{"formula": "Rb2NaAgTiSe4", "sg": "C222", "case": "at 8 GPa", "xc": "r2SCAN+D3(BJ)-ATM", "calculated smallest direct gap [eV]": 1.298}
{"formula": "TlAlPAs", "sg": "R3m", "xc": "sX-LDA", "calculated smallest direct gap [eV]": 0.333}
{"formula": "wolframite-type InVO4", "xc": "HSE06", "calculated smallest direct gap [eV]": 3.038}
{"formula": "Rb3CdH5", "sg": "I4/mcm, No. 140", "case": "biaxially strained by +2.4% in the (001) plane", "xc": "revM06", "calculated smallest direct gap [eV]": 5.721}
{"formula": "CsCu2Cl2I", "sg": "P21/m", "xc": "PBEsol", "calculated smallest direct gap [eV]": 2.091}
{"formula": "RbIrS2", "sg": "R-3m, No. 166", "xc": "HSE06", "calculated smallest direct gap [eV]": 2.490, "hole mass (harmonic mean over directions) [m_e]": 0.830}
{"formula": "Ag6As2O6SeS", "sg": "R3, No. 146", "xc": "AM05", "calculated smallest direct gap [eV]": 0.713}
{"formula": "Ga2SSeTe", "sg": "Cm, No. 8", "xc": "r2SCAN", "calculated smallest direct gap [eV]": 1.124}
{"formula": "CsRb3Sr2Ca2As4", "sg": "Fmm2", "xc": "HSE06", "calculated smallest direct gap [eV]": 1.895}
{"formula": "KMgZnBO3Br2", "sg": "R3, No. 146", "xc": "HSE06", "calculated smallest direct gap [eV]": 5.560}
{"formula": "CaMg2Sb2", "sg": "P-3m1, No. 164", "case": "biaxially strained by +3% in the (0001) plane", "xc": "LDA", "calculated smallest direct gap [eV]": 0.815}
{"formula": "RbIO3", "sg": "R3m, No. 160", "experiment": "band gap 4.0 eV (powder)", "xc": "DD-RSH-CAM", "calculated smallest direct gap [eV]": 5.709}
{"formula": "ordered Ge0.25Si0.75", "sg": "P2/m, No. 10", "case": "biaxially strained by -0.5% in the (010) plane", "xc": "HISS", "calculated smallest direct gap [eV]": 1.082, "energy relative to the unstrained cell [meV/atom]": 0.759, "mean in-plane stress, positive in tension [GPa]": -1.194}
{"formula": "K2ThCu2S4", "sg": "C2/m, No. 12", "case": "1.5 GPa", "experiment": "K2ThCu2S4 (C2/m) at ambient pressure: band gap 2.17 eV (optical measurement)", "xc": "HSE06", "calculated smallest direct gap [eV]": 2.014}
{"formula": "PbSn4Te5", "sg": "R-3m", "xc": "HSE06", "calculated smallest direct gap [eV]": 0.419}
{"formula": "BaSrAsI", "sg": "R3m", "case": "+1.6% biaxial strain in the (11-20) plane", "xc": "rSCAN", "calculated smallest direct gap [eV]": 1.687}
{"formula": "SiC", "sg": "Imm2, No. 44", "case": "5 GPa", "experiment": "SiC (cubic, F-43m) at ambient pressure: smallest direct gap 6.0 eV (300 K)", "xc": "evGW0@r2SCAN", "calculated smallest direct gap [eV]": 2.575}
{"formula": "Y2ScInN4", "sg": "P4mm, No. 99", "case": "biaxially strained by -2% in the (001) plane", "xc": "PBEsol", "calculated smallest direct gap [eV]": 0.325}
{"formula": "TeS2", "sg": "C2, No. 5", "case": "biaxially strained by +2.4% in the (100) plane", "xc": "HSE06+D3(BJ)", "calculated smallest direct gap [eV]": 1.935}
{"formula": "Mg3Te2S", "sg": "Cc, No. 9", "xc": "HSE06", "calculated smallest direct gap [eV]": 3.166}
{"formula": "Cu2SbAsS8", "sg": "C2, No. 5", "case": "lattice fixed to that of Cu2SbPS8", "xc": "rVV10", "calculated smallest direct gap [eV]": 0.832}
{"formula": "Ca2ScNbO6", "sg": "R-3", "case": "on the lattice of Sr2ScNbO6", "xc": "TPSSh", "calculated smallest direct gap [eV]": 4.285}
{"formula": "ordered Si0.3Ge0.7", "sg": "R3m, No. 160", "case": "biaxially strained by -1% in the (0001) plane", "xc": "HSE06", "calculated smallest direct gap [eV]": 1.276, "energy relative to the unstrained cell [meV/atom]": 2.787, "mean in-plane stress, positive in tension [GPa]": -2.063}
{"formula": "CsZn2BO3Cl2", "sg": "R32, No. 155", "case": "biaxially strained by -0.5% in the (0001) plane", "xc": "RS-DDH", "calculated smallest direct gap [eV]": 8.097}
{"formula": "La2S3", "sg": "R-3c, No. 167", "experiment": "La2S3 (γ, Th3P4-defect structure, I-43d): optical gap 2.8 eV", "xc": "PBEsol", "calculated smallest direct gap [eV]": 2.659}
{"formula": "CaTl2SnSe4", "sg": "I-42m, No. 121", "xc": "PBEsol", "calculated smallest direct gap [eV]": 0.518}
{"formula": "LuBO3", "sg": "Pmmn, No. 59", "xc": "HSE06", "calculated smallest direct gap [eV]": 5.689}
{"formula": "BSeF", "sg": "R3m, No. 160", "xc": "LDA", "calculated smallest direct gap [eV]": 3.959}
{"formula": "Cs2KRbAu2P2", "sg": "Pm", "case": "at 2 GPa", "xc": "HSE06", "calculated smallest direct gap [eV]": 1.378}
{"formula": "LiIn2NbO6", "sg": "R3", "xc": "LDA", "calculated smallest direct gap [eV]": 2.910}
{"formula": "Cd4SnGeO8", "sg": "C2/m, No. 12", "case": "biaxially strained by +1% in the (010) plane", "xc": "HSE12", "calculated smallest direct gap [eV]": 2.377, "energy relative to the unstrained cell [meV/atom]": 1.839, "mean in-plane stress, positive in tension [GPa]": 2.236}
{"formula": "CdAu2F8", "sg": "C2/m, No. 12", "case": "lattice fixed to that of MgAu2F8", "xc": "HSE06", "calculated smallest direct gap [eV]": 3.816}